Simulation summary

In experiments on Ba2BiTaO6 (R-3), the band gap is 3.2 eV (film, 40 nm, optical absorption).
Q: What does HSE06@PBE give for Ba2BiTaO6 in #25?
A: The computed band gap is 3.0 eV.

Q: What does optB86b-vdW give for Al2NP in #156 (-0.75% equibiaxial strain in (10-10))?
A: The energy relative to the unstrained cell is 1.329 meV/atom and the mean in-plane stress, positive in tension is -1.847 GPa.

Task: estimate the DFT-PBEsol result for VTaC2 in #123 (remark: without LO-TO splitting).
Answer: highest zone-center phonon frequency 700 cm-1

Task: estimate the DFT-PBE result for Eu2GaAl3 in #166 (-2.25% equibiaxial strain in (0001)) (remark: doubtful).
Answer: density of states within about 0.2 eV of the Fermi level 1.087 states/eV per atom and spin polarisation near the Fermi level 62.99 %

Task: estimate the DFT-PBEsol result for cubic BaFeO3 in #221.
Answer: elastic constant C44 119.0 GPa, largest spin moment on one atom 2.798 μB, Poisson's ratio (Hill average) 0.238, longitudinal speed of sound in a polycrystal 6.489 km/s, transverse speed of sound in a polycrystal 3.803 km/s and elastic Debye temperature 552.0 K

Q: What does DFT-HSE06 give for tetragonal perovskite PbTiO3?
A: The computed band gap is 3.2 eV.

In experiments on unstrained Ta2O5 (Pmmm), the volume is 12.73 Å³/atom (diffraction).
Q: What does SevenNet-0 (machine-learned potential) give for Ta2O5 in #59 (ε_[001] = -1%, uniaxial)?
A: The volume is 14 Å³/atom.

Q: What does PBE0@PBE give for LaLuTaNbO8 in P2?
A: The computed band gap is 6.2 eV.

Q: What does DFT (LDA) give for PtNi3Si4 in #6 (+1% equibiaxial strain in (001))?
A: The density of states within about 0.2 eV of the Fermi level is 0.277 states/eV per atom.

Task: estimate the PET-OMat-S (machine-learned potential) result for Al5NP3As in #8 (remark: without LO-TO splitting).
Answer: highest zone-center phonon frequency 626 cm-1

Q: What does DFT (LDA) give for LaScO3 in P3m1?
A: The formation energy is -3.7 eV/atom.

Task: estimate the DFT-PBEsol result for La3YO6 in #6 (-1.5% equibiaxial strain in (001)) (remark: doubtful).
Answer: hole mass (harmonic mean over directions) 1.454 m_e

Q: What does DFT (LDA) give for SrAl2HfO6 in R32?
A: The formation energy is -3.5 eV/atom.

Q: What does BLYP give for RuCoSi2 in #123 (remark: doubtful: it includes the strain energy of another functional's geometry)?
A: The formation energy is -0.1 eV/atom.

Q: What does MACE-MPA-0 (machine-learned potential) give for In4B2As3Sb3 in #5?
A: The lowest optical phonon at the zone centre (negative if imaginary) is 42.34 cm⁻¹.

Task: estimate the SevenNet-l3i5 (machine-learned potential) result for CuGaS2 in #166 (biaxially strained by +3% in the (0001) plane, cell otherwise fixed).
Answer: energy relative to the unstrained cell 17.38 meV/atom and mean in-plane stress, positive in tension 5.455 GPa

Q: What does DFT (LDA) give for NaKClI in #160 (pressurized to 2 GPa)?
A: The computed smallest direct gap is 3.471 eV.

Q: What does PET-OMat-S (machine-learned potential) give for Sn4C3Ge in P-4m2?
A: The formation energy is 0.7 eV/atom.

Q: What does DFT-PBEsol give for GaAlNAs in #156 (+2% equibiaxial strain in (0001))?
A: The volume is 17 Å³/atom.

Q: What does r²SCAN+rVV10 give for Be12Ta in #139?
A: The density of states within about 0.4 eV of the Fermi level is 0.178 states/eV per atom.

Task: estimate the DFT-PBE result for CdSnTe2 in #99 (remark: doubtful: it includes the strain energy of another functional's geometry).
Answer: formation energy -0.1 eV/atom

Task: estimate the DFT-r2SCAN result for PbVO4 in #141.
Answer: density of states within about 0.4 eV of the Fermi level 0.301 states/eV per atom

Task: estimate the MACE-MPA-0 (machine-learned potential) result for Hf2ZrNbO8 in #25 (-1.2% equibiaxial strain in (010)).
Answer: volume 11 Å³/atom

Task: estimate the DFT-PBE result for Cr7Zn6Ge2 in #227.
Answer: largest spin moment on one atom 3.150 μB

Task: estimate the AM05 result for Ti3N2O3 in #36 (biaxially strained by +2.4% in the (001) plane, cell otherwise fixed).
Answer: hole mass (harmonic mean over directions) 1.881 m_e

Q: What does r²SCAN+SOC give for BaCaTi2O6 in #123 (ε_[001] = -2%, uniaxial)?
A: The volume is 12 Å³/atom.

In the lab, Ni3Sn2S2 (R-3m) at ambient pressure shows a volume of 16.25 Å³/atom (diffraction).
Q: What does MACE-MPA-0 (machine-learned potential) give for shandite-type Ni3Sn2S2 in R-3m (at 10 GPa)?
A: The volume is 15 Å³/atom.

Task: estimate the DFT-PBE result for FePtSb in P-62m (at 6 GPa).
Answer: volume 16 Å³/atom

Task: estimate the DFT (LDA) result for AgAl in #187 (ε_[0001] = +1.6%, uniaxial).
Answer: density of states within about 0.2 eV of the Fermi level 0.270 states/eV per atom and mean Fermi velocity 9.732 10⁵ m/s

Task: estimate the MACE-MPA-0 (machine-learned potential) result for CrMnO4 in Cmmm.
Answer: shear modulus (Hill average) 89.55 GPa and Young's modulus (Hill average) 234.7 GPa

Task: estimate the MACE-MPA-0 (machine-learned potential) result for Sc4YBN6 in #156.
Answer: lowest optical phonon at the zone centre (negative if imaginary) -319.9 cm⁻¹

Task: estimate the DFT-PBE result for MoTaTe4 in P-6m2.
Answer: computed band gap 0.0 eV